DFT results

1. SnIr (P-3m1, No. 164), Sr substitutional on Ir (Sr_Ir), 1 in 18: PBEsol unit cell dimension a 3.979 Å, unit-cell parameter c 5.728 Å, average of the 8 shortest interatomic distances from the doping site 2.987 Å, relative change in mean atomic volume 2.264 %
2. Cd4CsPAs2 (P4/mmm, No. 123): r²SCAN unit cell dimension a 4.502 Å, unit-cell parameter c 10.82 Å, crystallographic density D_x 5.781 g/cm³, average nearest-neighbor distance 2.864 Å, average distance between Cd and its 4 nearest neighbours 2.763 Å
3. HfZr2CN2 (I4/mmm), O substituting for C, 1 in 5: r²SCAN unit cell dimension a 3.252 Å, unit-cell parameter c 13.81 Å, average of the 6 shortest interatomic distances from the doping site 2.373 Å, relative change in mean atomic volume -0.387 %
4. Ta3W5C3N5 (Pm): r²SCAN unit cell dimension a 7.567 Å, lattice parameter b 3.330 Å, unit-cell parameter c 7.980 Å
5. Ga2Y2Mg (P4/mbm, No. 127): r²SCAN unit cell dimension a 7.378 Å, unit-cell parameter c 4.283 Å
6. TaB (Cmcm): r²SCAN unit cell dimension a 3.278 Å, lattice parameter b 8.685 Å, unit-cell parameter c 3.155 Å; vs experimental value: a = 3.275, b = 8.66, c = 3.153 Å (on the paper's own axes)
7. H2MoO3Cl2 (Pmn21), W substituting for Mo, 1 in 4: rev-vdW-DF2 unit cell dimension a 9.191 Å, lattice parameter b 3.840 Å, average of the 2 shortest interatomic distances from the doping site 1.760 Å, relative change in mean atomic volume 0.045 %
8. HfZn3Ga3 (R-3m): r²SCAN unit cell dimension a 5.498 Å, unit-cell parameter c 14.20 Å